Q: What does PBEsol give for CeZrPd2Sb2 (C2/m)?
A: The largest atomic spin magnetic moment is 0.700 μ_B.

Q: What does HLE17 give for GaInF6 (R-3) (remark: doubtful)?
A: The hole conductivity effective mass (directional harmonic mean) is 8.197 m_e.

Q: What does r2SCAN give for Al5InSb6 (P3m1) (at the lattice parameters of InGa5Sb6)?
A: The calculated energy gap is 1.0 eV.

Task: estimate the rSCAN result for CsRbNaP (P63mc).
Answer: ΔEf -0.3 eV/atom

Q: What does HSE06+D3(BJ) give for In3GaSe4I4 (P1)?
A: The calculated energy gap is 2.1 eV.

Task: estimate the HSE06 result for D022 vanadium trialuminide.
Answer: calculated energy gap 0.0 eV

Q: What does PET-MAD-S 1.6 (machine-learned potential) give for Rh5Ta3 (Amm2)?
A: The lowest Γ-point phonon frequency excluding acoustic modes (imaginary reported as negative) is 63.43 cm^-1.

Q: What does PET-MAD-S 1.6+D3(BJ) (machine-learned potential) give for SnGe (Imm2) (applied [010]–[100] shear of +1.12%)?
A: The lowest Γ-point phonon frequency excluding acoustic modes (imaginary reported as negative) is 46.44 cm^-1.

Task: estimate the HSE06+D3 result for Ga2TeSe (P-6m2) (uniaxial strain ε = +2.4% along [11-20]).
Answer: calculated minimum direct energy gap 0.771 eV, energy relative to the unstrained structure 3.636 meV atom⁻¹ and stress along the uniaxial loading direction (positive for tension) 1.877 GPa
As measured, GaTe0.5Se0.5 (alloy, monoclinic, C2/m) has a band gap of 1.8 eV (nanostructure, photoluminescence).

Task: estimate the LDA result for GaIn3Sb4Se4 (Cm).
Answer: hole conductivity effective mass (directional harmonic mean) 0.700 m_e and formation energy referenced to the Pm phases of InSbSe and GaSbSe 6.026 meV atom⁻¹

Task: estimate the LDA result for W2CSi (Pmm2).
Answer: average volume per atom 13 Å³ per atom

Q: What does LDA (VWN) give for Ga2Si (C2/m)?
A: The mean density of states in a window of roughly ±0.2 eV centred on EF is 0.372 states/eV per atom.